Computed values

[r²SCAN] Hf2GeO6 (space group P-3m1): density = 9.590 g/cm³, mean distance to the nearest neighbour = 2.088 Å, lattice constant a = 3.517 Å, lattice constant c = 8.495 Å, mean distance from the Ge site to its 8 nearest neighbours = 2.085 Å
[PBE+D3(BJ)] Nb1 Re1 S8 Sn2 (space group Pmm2, orthorhombic): density = 5.278 g/cm³, mean distance to the nearest neighbour = 2.461 Å, lattice constant a = 3.377 Å, lattice constant b = 11.63 Å, lattice constant c = 6.193 Å, mean distance from the Re site to its 6 nearest neighbours = 2.398 Å
[r²SCAN] B1 PbS: density = 7.450 g/cm³, mean distance to the nearest neighbour = 2.988 Å, lattice constant a = 5.975 Å, mean distance from the S site to its 6 nearest neighbours = 2.988 Å; vs expt.: density = 7.61 g/cm³ (298 K), a = 5.936 Å (halite, 298 K)
[GGA-PBEsol] Se2 Sn1 Te1 Zn2 (space group Imm2, orthorhombic): density = 6.650 g/cm³, mean distance to the nearest neighbour = 2.731 Å, lattice constant a = 3.977 Å, lattice constant b = 5.646 Å, lattice constant c = 11.90 Å, mean distance from the Zn site to its 6 nearest neighbours = 2.778 Å
[GGA-PBEsol] Fe1 Ru1 (space group Pm-3m, cubic), +2% (001) biaxial strain: density = 10.41 g/cm³, mean distance to the nearest neighbour = 2.535 Å, shortest distance from Ru to its first shell of neighbours = 2.535 Å, longest distance from Ru to its first shell of neighbours = 2.535 Å, strain normal to the (001) plane = -3.498 %
[GGA-PBE] BiLuO3 (space group P3m1): density = 10.05 g/cm³, mean distance to the nearest neighbour = 2.296 Å, lattice constant a = 3.703 Å, lattice constant c = 6.011 Å, mean distance from the Bi site to its 7 nearest neighbours = 2.482 Å
[GGA-PBEsol] Au2 Se4 Sn1 Zn1 (space group I-42m, tetragonal): density = 7.264 g/cm³, mean distance to the nearest neighbour = 2.512 Å
[GGA-PBE] Hf1 O4 Zr1 (space group I41/a, tetragonal): density = 8.102 g/cm³, mean distance to the nearest neighbour = 2.061 Å, lattice constant a = 5.098 Å, lattice constant c = 10.53 Å, shortest distance from Zr to another atom = 2.081 Å
[PBE+D3(BJ)] In1 Sb1 Te3 (space group C2/m, monoclinic): density = 6.729 g/cm³, mean distance to the nearest neighbour = 2.894 Å, lattice constant a = 15.68 Å, lattice constant b = 4.311 Å, lattice constant c = 9.044 Å, β of the conventional cell = 91.16 °
[r²SCAN] Br2 Cs1 I1 Sn1 (space group Amm2, orthorhombic): density = 4.230 g/cm³, mean distance to the nearest neighbour = 3.175 Å, lattice constant a = 6.218 Å, lattice constant b = 8.245 Å, lattice constant c = 8.245 Å, mean distance from the Sn site to its 2 nearest neighbours = 2.882 Å
[GGA-PBEsol] Ta2TiVSi4 (space group P2/m): density = 7.497 g/cm³, mean distance to the nearest neighbour = 2.483 Å, lattice constant a = 6.119 Å, lattice constant b = 3.558 Å, lattice constant c = 6.185 Å, β of the conventional cell = 109.5 °
[GGA-PBE] Pb4 S1 Se1 Te2 (space group C2, monoclinic): density = 7.633 g/cm³, mean distance to the nearest neighbour = 3.026 Å, lattice constant a = 8.953 Å, lattice constant b = 18.24 Å, lattice constant c = 7.781 Å, β of the conventional cell = 125.1 °
[r²SCAN] Ag2 Cu1 In1 (space group Pmm2, orthorhombic): density = 9.667 g/cm³, mean distance to the nearest neighbour = 2.819 Å, lattice constant a = 4.631 Å, lattice constant b = 5.993 Å, lattice constant c = 4.878 Å, mean distance from the In site to its 12 nearest neighbours = 2.889 Å
[LDA] Al1 Li1 S2 (space group R-3m, rhombohedral): density = 2.676 g/cm³, mean distance to the nearest neighbour = 2.441 Å, lattice constant a = 3.446 Å, lattice constant c = 17.75 Å, mean distance from the S site to its 6 nearest neighbours = 2.482 Å
[GGA-PBEsol] fluorite-type ScH2: density = 2.951 g/cm³, mean distance to the nearest neighbour = 2.047 Å, lattice constant a = 4.728 Å, mean distance from the Sc site to its 8 nearest neighbours = 2.047 Å; vs expt.: density = 2.851 g/cm³ (CaF2 type, 298 K), a = 4.783 Å (298 K, X-ray powder diffraction)
[GGA-PBE] Cu1 Rh3 (space group Pmmm, orthorhombic): density = 11.34 g/cm³, mean distance to the nearest neighbour = 2.656 Å, lattice constant a = 2.706 Å, lattice constant b = 3.765 Å, lattice constant c = 5.351 Å, mean distance from the Rh site to its 12 nearest neighbours = 2.683 Å
[GGA-PBEsol] As1 Ga1 Tb1 (space group P-6m2, hexagonal): density = 8.060 g/cm³, mean distance to the nearest neighbour = 2.735 Å, lattice constant a = 4.375 Å, lattice constant c = 3.774 Å, mean distance from the Ga site to its 3 nearest neighbours = 2.526 Å
[GGA-PBEsol] Ag1 Nb1 (space group Cmmm, orthorhombic): density = 9.859 g/cm³, mean distance to the nearest neighbour = 2.701 Å, lattice constant a = 3.308 Å, lattice constant b = 4.272 Å, lattice constant c = 4.786 Å, mean distance from the Nb site to its 14 nearest neighbours = 2.992 Å
[GGA-PBE] zinc-blende ZnS (space group F-43m, cubic), +2.4% (001) biaxial strain: density = 3.934 g/cm³, mean distance to the nearest neighbour = 2.374 Å, shortest distance from Zn to its first shell of neighbours = 2.374 Å, longest distance from Zn to its first shell of neighbours = 2.374 Å, strain normal to the (001) plane = -2.816 %; vs expt.: unstrained ZnS (cubic, F-43m): density = 4.088 g/cm³ (single crystal, 298 K)
[r²SCAN] Si8 Ta3 Zr1 (space group Amm2, orthorhombic): density = 7.756 g/cm³, mean distance to the nearest neighbour = 2.520 Å, lattice constant a = 7.169 Å, lattice constant b = 3.579 Å, lattice constant c = 14.34 Å, mean distance from the Ta site to its 10 nearest neighbours = 2.720 Å
[rev-vdW-DF2] Hg3 S4 Sn1 (space group P4/mmm, tetragonal): density = 8.079 g/cm³, mean distance to the nearest neighbour = 2.761 Å, lattice constant a = 3.936 Å, lattice constant c = 11.26 Å, mean distance from the Hg site to its 3 nearest neighbours = 2.774 Å
[GGA-PBEsol] Hf3 Se8 Zr1 (space group P-42m, tetragonal): density = 7.568 g/cm³, mean distance to the nearest neighbour = 2.644 Å, lattice constant a = 6.474 Å, lattice constant c = 6.588 Å, mean distance from the Se site to its 2 nearest neighbours = 2.682 Å
[r²SCAN] CaBiO3 (space group P21/c): density = 6.826 g/cm³, mean distance to the nearest neighbour = 2.185 Å, lattice constant a = 5.757 Å, lattice constant b = 6.028 Å, lattice constant c = 10.10 Å, β of the conventional cell = 124.4 °
[GGA-PBEsol] NiAs-type IrSn (space group P63/mmc, hexagonal): density = 13.44 g/cm³, mean distance to the nearest neighbour = 2.691 Å, lattice constant a = 3.982 Å, mean distance from the Ir site to its 8 nearest neighbours = 2.718 Å; vs expt.: a = 3.988, c = 5.567 Å (NiAs type)